We ran PET-OMat-S (machine-learned potential) on Bi3RuMn2O9 (C2/m) and found that its mean atomic volume is 13.1 A^3/atom. When BaTiS4 (C2/c) (biaxially strained by +1% in the (100) plane) is calculated with MACE-MPA-0 (machine-learned potential), the mean atomic volume is 28.1 A^3/atom. We ran PBEsol on Ti3ZrBi2P2 (P-3m1) (P3m1 atomic arrangement with 4% mixed pairs) and found that its mean atomic volume is 19.0 A^3/atom. When CdRuNi2C (P4/mmm) is calculated with r²SCAN, the mean atomic volume is 12.0 A^3/atom. We ran PBEsol on Zr4Ti2VBi (Amm2) and found that its mean atomic volume is 19.8 A^3/atom. We ran r²SCAN on Cr2B (Fddd) and found that its mean atomic volume is 9.2 A^3/atom. Measurements on Cr2B (I4/mcm) find a volume of 9.67 Å³/atom (diffraction). We ran LDA on Ti3AlC (Pm-3m) and found that its mean atomic volume is 13.9 A^3/atom. When C2H12Tl2N2 (P21/c) is calculated with r²SCAN+D4+SOC, the mean atomic volume is 11.0 A^3/atom. When Hf4Mo (Fmmm) is calculated with r²SCAN, the mean atomic volume is 20.7 A^3/atom. We ran r²SCAN on Sn4AlC2Se (P-6m2) and found that its mean atomic volume is 18.7 A^3/atom. We ran r²SCAN+D3(BJ) on MgSn2O3 (C2/m) (biaxially strained by -2% in the (001) plane) and found that its mean atomic volume is 16.1 A^3/atom. When CuZnO2 (P3m1) (+2% [1-100] uniaxial strain) is calculated with PBEsol, the mean atomic volume is 11.5 A^3/atom. When H5NCl2 (Imm2) is calculated with HSE06+D3(BJ), the mean atomic volume is 13.6 A^3/atom. We ran r²SCAN on Ag3Al5 (Cm) (biaxially strained by -2% in the (001) plane) and found that its mean atomic volume is 16.0 A^3/atom. We ran SevenNet-l3i5 (machine-learned potential) on Ti2NbMoCo4Al4 (Cm) and found that its mean atomic volume is 13.7 A^3/atom. We ran PBEsol on GeSnO3 (Pm-3m) and found that its mean atomic volume is 12.8 A^3/atom.